First-principles data

Compound & Symmetry & System & Theory & Remark & Volume [Å³ per atom] & observed \\
\hline
CdHgBr2I2 & P-4m2 & +1.5% biaxial strain in the (001) plane & PBE+D3(BJ) & - & 36.8 & - \\
Pr2TiAlO6 & R-3 & - & SevenNet-l3i5 (machine-learned potential) & - & 11.6 & - \\
Ag5 Cl2 P1 S4 & #38 & - & MACE-MPA-0 (machine-learned potential) & - & 22.6 & volume = 21.53 Å³/atom (diffraction) \\
Al1 As1 Ga1 N1 & #156 & -1% biaxial strain parallel to (0001) & r²SCAN & - & 16.3 & - \\
C1 P1 Ti1 W1 & #160 & +3.6% biaxial strain parallel to (10-10) & GGA-PBEsol & - & 13.0 & - \\
Sn1 Y1 Zn1 & #46 & - & GGA-PBEsol & - & 22.2 & - \\
ordered Sn0.5Ge0.5Pb2 & #156 & - & r²SCAN & - & 37.5 & - \\
Ag1 Cl4 In1 & #166 & - & PBE+D3(BJ) & - & 23.4 & - \\
Co3 Mn3 Pt2 & #99 & +1.2% axial strain in the [110] direction & GGA-PBE & not the ground state & 13.4 & - \\
WMoTe4 & P-6m2 & - & DFT-LDA & - & 23.8 & - \\
Cl6 Ge1 K2 Sn1 & #6 & -0.75% biaxial strain parallel to (100) & LAK & - & 29.5 & - \\
Hf1 Se4 Sn1 & #123 & pressurized to 4 GPa & r²SCAN & - & 23.4 & - \\
N2 Sc1 Y1 & #123 & - & PET-OMat-S (machine-learned potential) & - & 13.2 & - \\
Al1 Ga1 O3 & #8 & -1% biaxial strain parallel to (001) & MACE-MPA-0 (machine-learned potential) & - & 10.1 & - \\
BaSrO20 & P422 & - & PBE+D3(BJ) & - & 13.6 & - \\
YSc2AlN4 & I4/mmm & +1% uniaxial strain along [100] & PET-OMat-S (machine-learned potential) & - & 11.8 & - \\
Ag3 Bi2 Sb1 Se6 & #164 & - & PET-MAD-S 1.6 (machine-learned potential) & - & 24.6 & - \\
C2 N3 Zr5 & #166 & -1.5% biaxial strain parallel to (0001) & PET-OMAD-S (machine-learned potential) & - & 11.9 & - \\
mercury(II) sulfide (HgS) & #186 & - & WC & - & 26.0 & HgS (F-43m): volume = 25.05 Å³/atom (diffraction) \\
Cs1 F6 Rb1 Sn1 & #156 & - & GGA-PBEsol & - & 18.0 & - \\
cubic indium digermanate & - & - & GGA-PBEsol & - & 10.6 & In2Ge2O7 (C2/m): volume = 12.73 Å³/atom (300 K, diffraction) \\
zirconium(IV) oxide (ZrO2) & #137 & pressurized to 6 GPa & PET-MAD-S 1.6 (machine-learned potential) & - & 10.9 & ZrO2 (P42/nmc) at ambient pressure: volume = 11.13 Å³/atom (diffraction) \\
Cu1 Ni1 Ru1 & #107 & - & GGA-PBEsol & - & 11.8 & - \\
HfWO4 & Pc & - & MACE-MPA-0 (machine-learned potential) & - & 11.7 & - \\
PbBiO3 & Pm-3m & - & GGA-PBEsol & - & 16.1 & - \\
S1 Se2 Sn3 & #71 & - & PET-MAD-S 1.6 (machine-learned potential) & - & 26.5 & - \\
B2 Ga1 N4 Sc1 & #111 & -0.8% axial strain in the [110] direction & SevenNet-0 (machine-learned potential) & - & 9.1 & - \\
Nb2 S5 & #139 & - & PET-OMAD-S (machine-learned potential) & - & 33.7 & - \\
Si2 Sn1 Sr1 & #123 & pressurized to 0.5 GPa & PET-OMat-S (machine-learned potential) & - & 22.7 & - \\
Sn3ZnO4 & Pmm2 & Pmm2 order with 35% unlike pairs & PBE+D3(BJ) & - & 17.4 & - \\
ordered W0.5Mo0.5Se2 & #187 & - & PBE+D3(BJ) & - & 19.8 & - \\
Ga1 In2 P3 & #44 & - & GGA-PBEsol & - & 23.5 & - \\